DFT results

L12 Pt3Lu was studied in PET-OMATPES (a learned potential that was trained on r2SCAN), at its own relaxed structure and not DFT's, where its enthalpy of formation equals -1.18 eV/atom.

C15 Pt2Nd was studied in SCAN, where its enthalpy of formation equals -1.26 eV/atom. Experimentally, Pt2Nd (Fd-3m) has a formation enthalpy of -293.8 kJ/mol (powder, direct synthesis calorimetry).

β-PbO2 was studied in BEEF-vdW, with its ensemble's spread, where its enthalpy of formation equals -0.80 eV/atom. In experiments on it, the formation enthalpy is -277.4 kJ/mol (plattnerite, 298.15 K).

Within SCAN, Au2HfAl (space group Fm-3m) is found to have an enthalpy of formation of -0.73 eV/atom.

Within DFT-HSE06, lakargiite (ZrCaO3) is found to have an enthalpy of formation of -3.42 eV/atom. When ZrCaO3 (Pnma) is measured, the formation enthalpy is -1766.9 kJ/mol, or -3.6625 eV/atom (298 K).

Within PBE+D3, AlB2-type CrB2 (space group P6/mmm) is found to have an enthalpy of formation of -0.40 eV/atom. As measured, it has a formation enthalpy of -0.448 eV/atom (C32, hexagonal).

Cu3Au-type Au3Pd was studied in r2SCAN+D3, where its enthalpy of formation equals -0.09 eV/atom. Experiment gives Au3Pd (alloy, Fm-3m) a formation enthalpy of -32 kJ/mol, or -0.082 eV/atom (298 K, direct reaction calorimetry).

Within optB88-vdW, B2 RhGd is found to have an enthalpy of formation of -0.84 eV/atom. Experimentally, it has a formation enthalpy of -0.7504 eV/atom (powder, direct synthesis calorimetry).

LaCuOTe (space group P4/nmm) was studied in vdW-DF2, where its enthalpy of formation equals -2.02 eV/atom.

Within DFT-r2SCAN, GdRu2 (space group P63/mmc) is found to have an enthalpy of formation of -0.25 eV/atom. As measured, GdRu2 (P63/mmc) has a formation enthalpy of -65.1 kJ/mol (powder, direct synthesis calorimetry).

Within PBE+D3, C14 Cr2Ti is found to have an enthalpy of formation of -0.09 eV/atom.

CuF (space group F-43m) was studied in DFT-r2SCAN, where its enthalpy of formation equals -0.94 eV/atom.

Within DFT-HSE06, B2 GaRh (space group Pm-3m) is found to have an enthalpy of formation of -0.93 eV/atom. In experiments on it, the formation enthalpy is -146 kJ/mol (give or take 0.024, by direct synthesis calorimetry).

Within r2SCAN+D4, SrHI3O9 (space group P21/c) is found to have an enthalpy of formation of -0.95 eV/atom.

Within rev-vdW-DF2, Cu3Au-type Cu3Pt is found to have an enthalpy of formation of -0.14 eV/atom. When it is measured, the formation enthalpy is -43.2 kJ/mol.

Within PBE+D3, pyrite-type NiSe2 (space group Pa-3) (remark: D3 may have made this false) is found to have an enthalpy of formation of -0.30 eV/atom. Measurements on it find a formation enthalpy of -26 kcal/mol (298 K).

C15 V2Ta (space group Fd-3m) was studied in vdW-DF-cx, where its enthalpy of formation equals -0.10 eV/atom.

GdNO5H2 (space group P21) was studied in DFT-r2SCAN, where its enthalpy of formation equals -1.60 eV/atom.

Pd2EuSi2 (space group I4/mmm) was studied in HSEsol, where its enthalpy of formation equals -0.88 eV/atom.

inverse spinel Fe2NiO4 (space group Imma) was studied in HSE06+D3 (remark: D3 may have made this false), where its enthalpy of formation equals -1.75 eV/atom. Measurements on Fe2NiO4 (Fd-3m) find a formation enthalpy of -1081.1 kJ/mol.

A-type Pr2O3 was studied in optB86b-vdW, where its enthalpy of formation equals -3.47 eV/atom. Experimentally, Pr2O3 (P-3m1) has a formation enthalpy of -1810 kJ/mol, or -3.751 eV/atom (powder, 298 K, solution calorimetry).

YbKSiS4 (space group P21) was studied in DFT-PBE, where its enthalpy of formation equals -1.26 eV/atom.

TlSe-type InTlSe2 was studied in rVV10, where its enthalpy of formation equals -0.51 eV/atom.

Heusler InMnNi2 was studied in DFT-PBE, where its enthalpy of formation equals -0.07 eV/atom. When it is measured, the formation enthalpy is -97.99 kJ/mol (298 K, direct reaction calorimetry).

Within RPBE, full-Heusler FeCo2Si is found to have an enthalpy of formation of -0.34 eV/atom. When it is measured, the formation enthalpy is -154 kJ/mol (powder, 298 K, high-temperature direct synthesis calorimetry).

Within r2SCAN+D3, Mg2Ca (space group P63/mmc) is found to have an enthalpy of formation of -0.13 eV/atom. Experiment gives it a formation enthalpy of -42 kJ/mol (C14 Laves).

Tl2S (space group R3) was studied in r2SCAN+D4, where its enthalpy of formation equals -0.43 eV/atom. Experiment gives Tl2S (R-3) a formation enthalpy of -97.1 kJ/mol (298 K).

B2 AgSc (space group Pm-3m) was studied in DFT-PBEsol, where its enthalpy of formation equals -0.31 eV/atom. As measured, it has a formation enthalpy of -52.5 kJ/mol, or -0.272 eV/atom.

Mo3Zn2O8 (space group P63mc) was studied in B3LYP, where its enthalpy of formation equals -1.98 eV/atom.

Within r2SCAN0, Os2Si3 (space group Pbcn) is found to have an enthalpy of formation of -0.64 eV/atom. Experiment gives Os2Si3 (Pbcn) a formation enthalpy of -49.5 kcal/mol (298 K).

SmK3As2S8 (space group C2/c) was studied in DFT-r2SCAN, where its enthalpy of formation equals -1.09 eV/atom.

Cu2Cs3I5 (space group Pnma) was studied in r2SCAN+D4, where its enthalpy of formation equals -1.15 eV/atom.